Simulation summary

According to r2SCAN, the (010) surface of BaRh2In5 in Immm (7.8 Å film) has a N(E) within ~0.2 eV of EF of 0.565 states/eV per atom.

According to PBEsol, Cs₂HgF₆ in Fm-3m has an atomic volume of 21 Å^3/atom.

According to mBEEF, a neutral vacancy on the Co sublattice in HfCoNi₄ in F-43m (24-atom cell, μi = μi(pure element)) (remark: doubtful: it includes the strain energy of another functional's geometry) has a ΔEf of 1.8 eV.

At the r2SCAN+rVV10 level, a substitutional Cu impurity at the Ag site in W₄Ag in I4/m (1-in-5 replacement) shows a substitution energy E_sub of -0.8 eV.

At the r2SCAN level, a neutral vacancy on the Y sublattice (next to 1 C, 1 N and 4 O) in Y₄CNO₂ in I4/mmm (32-atom supercell) shows a N(E) within ~0.4 eV of EF of 0.108 states/eV per atom.

At the r2SCAN level, Pt₃Ni₅GeSi₃ in Pm shows a N(E) within ~0.4 eV of EF of 0.224 states/eV per atom.

At the HSE06 level, columbite-type SnO₂ shows a theoretical largest energy gap near the Fermi level of 3.155 eV and a theoretical gap between the highest occupied and lowest unoccupied levels of 3.155 eV. In experiments on SnO2 (Pbcn), the band gap is 3.74 eV (film, optical transmission).

At the r2SCAN+SOC level, ZrTi₃Ta₆Si₈ in P1 (remark: doubtful: it includes the strain energy of another functional's geometry) shows a ΔE_mix vs. P21/c Ti₂Ta₃Si₄ and P21/c Zr₂Ta₃Si₄ of 2.866 meV per atom.

According to r2SCAN, the (100) surface of SrMnGe in P4/nmm (4.0 Å film) has a total magnetic moment per atom of 1.1 μ_B/atom.

According to PBEsol, a (110) slab of Ca₂Ta₂O₇ in C2/m (d_slab = 10.9 Å) has a conduction band minimum below the vacuum level of 2.4 eV.

At the r2SCAN level, a neutral Pt-on-Al antisite (site 2 of 2) in NbPt₁₂Al₃ in P4/mmm (32-atom supercell) shows an average outward breathing displacement of the defect's nearest neighbours of 0.025 Å and a greatest distance moved by any host atom of 0.045 Å.

At the PBEsol level, Bi substituting for Zr (site 2 of 2) in Zr4GaN2S in P-6m2 (1 in 16) (remark: doubtful) shows a substitution energy E_sub of 3.5 eV.

At the LDA level, a (110) slab of V₂MoCr in Fm-3m (d_slab = 12.6 Å) shows a N(E) within ~0.2 eV of EF of 1.030 states/eV per atom.

According to PBEsol, NbFe₄Pd in F-43m has a N(E) within ~0.4 eV of EF of 0.995 states/eV per atom, a near-EF spin polarization of -10.25 % and a highest spin magnetic moment among all atomic sites of 1.683 Bohr magnetons.

At the r2SCAN level, a neutral vacancy on the Ca sublattice in Ca₂Pd₃Au in R-3m (24-atom supercell) shows an average outward breathing displacement of the defect's nearest neighbours of -0.068 Å and a greatest distance moved by any host atom of 0.675 Å.

According to LDA, Mg₂InCr₃S₈ in R-3m (remark: not the ground state) has a highest spin magnetic moment among all atomic sites of 3.244 Bohr magnetons.

At the r2SCAN level, HfTiIr₄Zn₂ in P4/mmm shows a lattice parameter a of 4.362 Å and a c of 6.192 Å.

At the r2SCAN-L level, a (100) slab of ZnO in Pnma (d_slab = 8.5 Å) shows a conduction band minimum below the vacuum level of 4.4 eV. In experiments on ZnO (P63mc), the electron affinity is 4.3 eV.

At the HSE06 level, a neutral vacancy on the O sublattice in Cs₃AuO in P6₃/mmc (30-atom supercell) shows a theoretical largest energy gap near the Fermi level of 1.640 eV, a total spin magnetic moment of the cell of 2 Bohr magnetons and a highest spin magnetic moment among all atomic sites of 0.023 Bohr magnetons.

At the LDA level, Sc₄TiMnNi₆ in P-3m1 shows a theoretical band gap of 0.0 eV.

At the PBEsol level, LaPtPdIn in P-6m2 shows a N(E) within ~0.2 eV of EF of 0.475 states/eV per atom, a modulus of rigidity (Hill average) of 36.39 GPa, a Young's modulus (Voigt–Reuss–Hill average) of 97.88 GPa, a c11 of 168.2 GPa, a c12 of 100.0 GPa and a c13 of 71.76 GPa.

According to r2SCAN, a substitutional Pt impurity at the Nb site in A15 Nb₃Au (1-in-24 replacement) has a N(E) within ~0.4 eV of EF of 1.013 states/eV per atom.

At the PBEsol level, a neutral vacancy on the As sublattice (8-fold site) in Sr₂CdAs₂ in Cmc2₁ (30-atom cell, μi = μi(pure element)) shows a ΔEf of 2.9 eV.

At the PBEsol level, BiFeO3 in R-3c (remark: doubtful) shows an E_f of -1.2 eV/atom.

According to PET-OMat-S (machine-learned potential), Hf5ZrFeAs2 in Amm2 has a bulk modulus B0 of 129 GPa.

According to SevenNet-0 (machine-learned potential), a neutral vacancy on the Hf sublattice in Hf₂ZrFe₉ in R-3m (36-atom cell, μi = μi(pure element)) has a ΔEf of 3.2 eV.

At the r2SCANh level, Ba3As2Bi in P-62m shows a theoretical band gap of 0.8 eV.

According to PBEsol+DMFT, a (110) slab of Co₂Pt₃Cu in P4/mmm (d_slab = 7.6 Å) has a theoretical band gap of 0.0 eV.

According to HSE06, a substitutional Se impurity at the I site (next to 2 Ca and 1 Sr) in a sheet of Sr₂CaI₆ (1-in-18 replacement) has a lattice parameter a of 4.783 Å, a cell parameter along the b axis of 24.34 Å, a thickness between the outermost atoms of 3.685 Å, an average nearest-neighbor distance at the 3-coordinate dopant site of 2.977 Å and a ΔA_atom/A_atom of 0.256 %.

According to r2SCAN+rVV10, a (10-11) slab of Ta₆Ni₇ in R-3m (d_slab = 12.3 Å) has a N(E) within ~0.2 eV of EF of 0.971 states/eV per atom.

At the MS-PBEl level, a (11-20) slab of Mg₂Cd₃S₄Se in R3m (d_slab = 8.2 Å) shows an ionisation energy of 6.0 eV.

According to MACE-MPA-0 (machine-learned potential), Co₂PdNi₂ in I4/mmm has an E_f of 0.0 eV/atom.